Calculated properties

Within r²SCAN+rVV10, Mg6As3P [P42/nmc] is found to have a bulk elastic modulus of 56 GPa.
GeSb₂Te [R3m] was studied in DFT-HSE06, where its calculated smallest direct band-gap energy E_g,dir equals 0.67 eV.
Ba₂Ti₂Fe₂As₄O [I4/mmm] was studied in DFT-r2SCAN, where its ΔE (1st peak − 1st inflection point) equals 0.5 eV.
Within r²SCAN+rVV10, the (110) surface of Al7Sb9 [F-43m] is found to have a surface energy σ of 0.57 J/m^2.
Sc₂CF₂ [C2/m] was studied in DFT-r2SCAN, where its magnetic moment equals 0.00 μ_B/atom.
delafossite CuFeO₂ [R3̄m] was studied in r²SCAN+U+rVV10, where its formation energy per atom equals -1.27 eV atom⁻¹. In experiments on CuFeO2 (R-3m), the formation enthalpy is -512.9 kJ/mol (298 K).
KMgAlP₂ [P2/m] was studied in DFT-HSE06, where its calculated smallest direct band-gap energy E_g,dir equals 2.15 eV, its mass per unit volume equals 2.17 g/cm3 and its energy above the convex hull of competing phases equals 10 meV per atom.
Within DFT-HSE06, Cu₂CdGeSe₂S₂ [C2] is found to have a volume of 21.7 Å3/atom.
PbSb2O6-type CaSb2O6 [P-31m] (carriers: electrons) was studied in a thermal average over PBEsol's bands (fitted to HSE06's), where its electron conductivity mass m*_c from the HSE06 band structure equals 0.419 m₀.
Within Ziman's formula (on r²SCAN's electron-phonon coupling, with PBEsol's spin-orbit correction), Y₄Bi₃Te₃ [P4mm] (spin-orbit: if heavy) is found to have a temperature coefficient of the phonon-limited resistivity at room temperature (r2SCAN, with any spin-orbit correction) of 0.345 % per K.
Within Boltzmann equation in the hybrid HSE06, O'3-NaNiO₂ (temperature: 300) is found to have a HSE06-BTE average phonon linewidth normalized by frequency at room temperature of 1.74 % and a κ_C/(κ_P + κ_C) at room temperature (phonon BTE, HSE06) of 1.20 %.
Within r²SCAN+rVV10, AgTaO3 [R-3c] is found to have a formation energy per atom of -2.27 eV atom⁻¹.
Ba₂InSbSe₅ [Cmc2₁] was studied in DFT-HSE06, where its calculated energy gap equals 1.48 eV. When Ba2InSbSe5 (Cmc21) is measured, the band gap is 1.92 eV (powder).
Cs₂MgGeTe₄ [C2] was studied in DD-r²SCANH with spin-orbit coupling, where its calculated energy gap equals 2.47 eV.
PrRe4Si2 [Cmmm] was studied in DFT-r2SCAN, where its formation energy per atom equals -0.46 eV atom⁻¹.
Within DFT-r2SCAN, γ-Be₂(BO₃)F (remark: without LO-TO splitting) is found to have an ω_max(Γ) of 1312 cm^-1.
V₃Zn₂N [P4₁32] was studied in DFT-r2SCAN, where its magnetic moment equals 0.00 μ_B/atom.
ZnO [Pnma] was studied in r²SCAN+rVV10, where its volume equals 11.9 Å3/atom. In experiments on ZnO (P63mc), the volume is 11.80 Å³/atom (diffraction).
MoZnAl₂ [I4/mmm] was studied in DFT-r2SCAN, where its bulk elastic modulus equals 154 GPa.
CaO [Fm3̄m] (temperature: 300, grain: 20) was studied in Boltzmann equation in PET-MAD, on a structure that the potential relaxed and DFT didn't, where its average lattice thermal conductivity at room temperature for a grain size of 20 nm (BTE, machine-learning potential) equals 9.97 W/(m·K).
Within DFT-PBEsol, Cd3InS4 [I-42m] is found to have a shear modulus of 11 GPa and a modulus of elasticity of 30 GPa.
LiAuGe₂Cl₆ [R3̄] was studied in DFT-r2SCAN, where its volume equals 33.0 Å3/atom.
GdCoO₃ [R3̄c] was studied in DFT-r2SCAN, where its largest site-resolved magnetic moment equals 6.85 μB, its μ_0M equals 0.00 T and its lowest energy among non-FM spin configurations, referenced to FM equals -24 meV per magnetic atom.
Within r²SCAN+rVV10, the (210) sulvanite-type Cu₃TaSe₄ surface is found to have a surface energy σ of 0.79 J/m^2.